Calculated properties

[GLLB-SC] Sc2S2Te (Immm, orthorhombic), biaxially strained by -1.5% in the (001) plane: effective mass of electrons = 0.69 m_e
[rev-vdW-DF2] HfPt2Se6 (C2/m): effective mass of electrons = 0.57 m_e
[AM05] hexagonal zinc telluride (P63mc, hexagonal), biaxially strained by +3% in the (11-20) plane: effective mass of electrons = 0.07 m_e; vs experiment: unstrained ZnTe (F-43m): electron mass = 0.116 m_e (magneto-optical)
[PBEsol] Cd5OTe4 (I-4m2, tetragonal), 2 GPa: effective mass of electrons = 0.05 m_e
[LAK] Sc2VPO8 (I-4m2, tetragonal): effective mass of electrons = 1.72 m_e
[PBEsol] karrooite (magnesium dititanate) (Cmcm, orthorhombic), biaxially strained by +0.8% in the (010) plane (remark: doubtful): effective mass of electrons = 1.67 m_e
[rev-vdW-DF2] carbon dioxide-III, 4 GPa: effective mass of electrons = 1.30 m_e
[r2SCAN] SrCu2O2 (I41/amd, tetragonal), +2% biaxial strain parallel to (001), zero out-of-plane strain: effective mass of electrons = 1.26 m_e
[r2SCAN] Ruddlesden-Popper Ba2ZrO4 (I4/mmm), +1.5% shear strain between [001] and [100] (remark: doubtful): effective mass of electrons = 0.56 m_e
[r²SCAN-L] lithium oxide (Pnma, orthorhombic), +0.75% uniaxial strain parallel to [001] (remark: doubtful: the differences between the cells may be largely numerical noise or rounding): effective mass of electrons = 0.81 m_e
[TASK] Sr3As2 (Immm): effective mass of electrons = 0.32 m_e
[r2SCAN] KTlCa2Br6 (R3, rhombohedral), cell parameters taken from KTlPb2Br6: effective mass of electrons = 0.78 m_e
[rev-vdW-DF2] SrPbSCl2 (P2/m, monoclinic), cell parameters taken from SrCaSCl2: effective mass of electrons = 0.51 m_e
[r2SCAN] V2MoO8 (Cmm2, orthorhombic): effective mass of electrons = 1.01 m_e
[HSE06+D3] bismuth oxyfluoride (R-3m, rhombohedral): effective mass of electrons = 0.53 m_e
[SCAN] sphalerite-type cadmium selenide, +2.4% biaxial strain parallel to (110), zero out-of-plane strain: effective mass of electrons = 0.08 m_e; vs experiment: CdSe (F-43m): electron mass = 0.119 m_e (film, doped, 10.5 nm, 4.2 K, cyclotron resonance)
[PBEsol] LiLa2FeO6 (R-3, rhombohedral), +0.75% uniaxial strain parallel to [0001] (remark: not the ground state): effective mass of electrons = 1.10 m_e
[r²SCAN+D3(BJ)-ATM] AgSbS16F6 (C2/c, monoclinic), 1.5 GPa (remark: doubtful): effective mass of electrons = 1.73 m_e
[MS1] MgAg2SnS4 (I-42m, tetragonal): effective mass of electrons = 0.20 m_e
[LDA] C4S6 (P21/c), at 1.5 GPa: effective mass of electrons = 0.99 m_e
[GFN1-xTB (tight binding)] zinc-blende Si0.5Ge0.5, +2% uniaxial strain parallel to [001] (remark: doubtful: the gap is so narrow that the bands may be inverted): effective mass of electrons = 0.31 m_e
[HSE06] ramsdellite TiO2 (Pnma): effective mass of electrons = 2.37 m_e; vs experiment: TiO2 (anatase, I41/amd): electron mass = 1 m_e (single crystal)
[GLLB-SC] ScPS4 (P-1), -2.25% biaxial strain in the (001) plane: effective mass of electrons = 0.97 m_e
[rev-vdW-DF2] β-krypton difluoride (remark: doubtful): effective mass of electrons = 1.16 m_e
[LDA] tetragonal calcium titanate, +2.4% uniaxial strain parallel to [100] (remark: doubtful): effective mass of electrons = 0.85 m_e
[r²SCAN+D3(BJ)] C10H9N3 (P-1, triclinic), 1 GPa (remark: doubtful): effective mass of electrons = 6.48 m_e
[r²SCAN+rVV10] C30H18 (P21/c), at 6 GPa: effective mass of electrons = 1.34 m_e
[TASK] HfZr2SiC4 (P3m1, trigonal), 10 GPa: effective mass of electrons = 0.51 m_e
[rev-vdW-DF2] ordered In0.375Ga0.625Se0.625S0.375 (P3m1, trigonal), 2 GPa: effective mass of electrons = 0.10 m_e
[PBEsol] MgSc2SnO6 (R3, rhombohedral): effective mass of electrons = 0.54 m_e
[PBEsol+U] lead metasilicate (Amm2, orthorhombic): effective mass of electrons = 0.22 m_e
[GLLB-SC] ordered Si0.5Sn0.5 (I-4, tetragonal), biaxially strained by +0.8% in the (001) plane (remark: doubtful): effective mass of electrons = 0.28 m_e